{"compound": "trigonal ordered WSe0.5Te1.5", "space_group": "P-3m1", "system": "20% unlike-species pairs, P-3m1 ordering", "method": "optB88-vdW", "remark": "doubtful: it includes the strain energy of another functional's geometry", "E_form [eV per atom]": -0.06}
{"compound": "trigonal MoWSeTe2S", "space_group": "P3m1", "system": "ε_biax = +1% in the (0001) plane", "method": "rev-vdW-DF2", "atomic volume [A^3/atom]": 22.3}
{"compound": "wurtzite SiC", "method": "HSE06@PBE", "computed energy gap [eV]": 3.20, "experiment": "band gap 3.3 eV (2H)"}
{"compound": "tetragonal ZnSnO2", "space_group": "P4mm", "system": "at a pressure of 2 GPa", "method": "PBE+D3(BJ)", "volumetric change [%]": -6.105}
{"compound": "orthorhombic GaSc2N3", "space_group": "Immm", "system": "at a pressure of 20 GPa", "method": "PBE", "a-axis lattice constant [angstrom]": 3.062, "lattice constant b [angstrom]": 4.377, "c lattice constant [angstrom]": 9.068, "crystallographic density Dx [g/cc]": 5.510, "average nearest-neighbour interatomic distance [angstrom]": 2.135, "minimum first-shell distance around Ga [angstrom]": 2.121}
{"compound": "monoclinic MoW2GeSi5", "space_group": "Cm", "method": "PET-MAD-S 1.6 (machine-learned potential)", "E_form [eV per atom]": -0.27}
{"compound": "SrY2Si2", "space_group": "P4mm", "method": "PET-OMat-S (machine-learned potential)", "E_form [eV per atom]": -0.27}
{"compound": "monoclinic NaKH2S2", "space_group": "Pm", "system": "ε_biax = -1.5% in the (001) plane", "method": "HSE06@PBE", "computed minimum direct energy gap [eV]": 3.921}
{"compound": "NbSiC2", "space_group": "P-4m2", "method": "PBE", "Debye temperature from elastic constants [K]": 452.6}
{"compound": "rhombohedral Co8NbTaTi2", "space_group": "R3m", "system": "+1.5% axial strain in the [11-20] direction", "method": "MACE-MPA-0 (machine-learned potential)", "strain energy [meV atom⁻¹]": 1.760, "uniaxial tensile stress (negative in compression) [GPa]": 2.985}
{"compound": "Ta2NbW2C5", "space_group": "C2/m", "method": "PET-OMAD-S (machine-learned potential)", "bulk modulus [GPa]": 314}
{"compound": "WHfSe2Te2", "space_group": "P-6m2", "system": "on the lattice of WMoSe2Te2", "method": "r²SCAN+D3(BJ)", "density of states within about 0.2 eV of the Fermi energy [states/eV per atom]": 0.624}
{"compound": "monoclinic CoGe", "system": "ε_biax = +1.5% in the (001) plane", "method": "PBEsol", "density of states within about 0.2 eV of the Fermi energy [states/eV per atom]": 0.621}
{"compound": "NbO2", "system": "2D form, uniaxially strained by +1.6% along a shortest lattice vector", "method": "rev-vdW-DF2", "remark": "doubtful: the cells may differ in a second way, such as a distortion that only some of them made, so their differences needn't come from the stated change", "E_vac − EF [eV]": 7.68}
{"compound": "tetragonal TiMgO3", "space_group": "I4/mcm", "method": "PBE", "atomic volume [A^3/atom]": 10.7, "experiment": "TiMgO3 (R-3): volume 10.25 Å³/atom (diffraction)"}
{"compound": "Ga6P2As3Sb", "space_group": "Cm", "system": "+6.75% shear strain between [100] and [010]", "method": "SevenNet-l3i5 (machine-learned potential)", "strain energy [meV atom⁻¹]": 8.847, "shear stress component [GPa]": 1.798}